Computed values

According to r2SCAN, FePt2Ni (space group Pmmm) has a net magnetic moment μ of 1.19 μB/atom. At the GFN1-xTB (tight binding) level, Al4SbAs3 (space group P3m1) shows a highest zone-center phonon frequency of the computed cell of 404.9 1/cm. At the PBEsol level, Cu3TeSe (space group Pmm2) (3 + 3 superlattice) shows an atomic volume of 17.4 A^3/atom. At the rSCAN level, an isolated sheet of VSSe (remark: doubtful) shows a DOS within ~0.2 eV of EF of 0.835 states/eV per atom. According to PBE, HfGeZr2O8 (space group P1) ((1,1) superlattice) has an electron effective mass m* of 2.89 m_0. According to LDA+U, a sheet of CoO2 has a largest local spin magnetic moment μ_spin of 1.078 μ_B. At the PET-OMat-S (machine-learned potential) level, A15 Mo3Ge shows a ΔHf of -0.16 eV atom⁻¹. Experimentally, it has a formation enthalpy of -21 kJ/mol. At the optB88-vdW level, a sheet of ZrTe2 (two layers, parallel, Te over Zr) shows a DOS within ~0.2 eV of EF of 0.299 states/eV per atom. At the PBEsol level, HfZrW2N4 (space group P-6m2) ((1,1) superlattice) shows a DOS within ~0.4 eV of EF of 0.193 states/eV per atom. According to r2SCAN, HfTiSiGe (space group Pm) has a cell parameter a of 5.171 angstrom, a b lattice parameter of 3.746 angstrom, a lattice constant c of 6.783 angstrom, a theoretical density of 8.266 g/cc, a nearest-neighbor distance averaged over all atoms of 2.569 angstrom and a lattice angle β of the conventional cell of 90.27 deg. According to PBE, LaScO3 (space group P63/mmc) has an atomic volume of 15.3 A^3/atom. When LaScO3 (Pnma) is measured, the volume is 13.31 Å³/atom (diffraction). At the PBE+D3(BJ) level, an isolated sheet of Ge2P2Te (180°-twisted bilayer, P-on-P stacking) shows a DOS within ~0.2 eV of EF of 0.246 states/eV per atom and an interlayer binding energy of the bilayer of 1.214 J/m2. According to r2SCAN, AgAuCu2Sn2 (space group I4mm) ((1,1) superlattice) has a ΔHf of 0.01 eV atom⁻¹. According to PBEsol, SnMgGe2N4 (space group Cm) has a hole eff. mass (directional harmonic avg.) of 0.796 m_0. At the r2SCAN+rVV10 level, a sheet of MoS2 shows a CBM depth below vacuum of 4.23 eV. According to LDA, an isolated sheet of Bi2Se3 (bilayer, 180° twist, Se on top of Bi) has an interlayer binding energy of the bilayer of 0.252 J/m2. According to r2SCAN, CdHgSSe (space group P2221) ((1,1) superlattice) (remark: doubtful: the gap is so narrow that the bands may be inverted) has an electron effective mass m* of 0.04 m_0. At the PBEsol level, AgAuNi2Pd2Sn2 (space group P3m1) ((2,2) superlattice) shows a ΔHf of -0.02 eV atom⁻¹. According to PBE+D3, MgCdZn2O4 (space group P3m1) (1 + 1 superlattice) (remark: doubtful: it includes the strain energy of another functional's geometry) has a ΔHf of -1.61 eV atom⁻¹. At the PBE level, Cu2AgIn (space group P4/mmm) shows a calculated energy band gap of 0.00 eV. According to r2SCAN, WHfO4 (space group Cmmm) (remark: doubtful: it includes the strain energy of another functional's geometry) has a ΔHf of -2.74 eV atom⁻¹. According to r2SCAN, NbC (space group P-6m2) has a theoretical density of 7.511 g/cc, a nearest-neighbor distance averaged over all atoms of 2.273 angstrom, a cell parameter a of 3.057 angstrom, a lattice constant c of 2.866 angstrom and an average distance between C and its 6 nearest neighbours of 2.273 angstrom. Experiment gives NbC (cubic, Fm-3m) a density of 7.82 g/cm³ (298 K). According to SCAN, Li2VSe2 (space group Fmm2) has a net magnetic moment μ of 0.60 μB/atom. According to PBEsol+D3(BJ), a sheet of Bi2S3 (two layers, parallel, S over Bi) has an interlayer binding energy of the bilayer of 0.567 J/m2.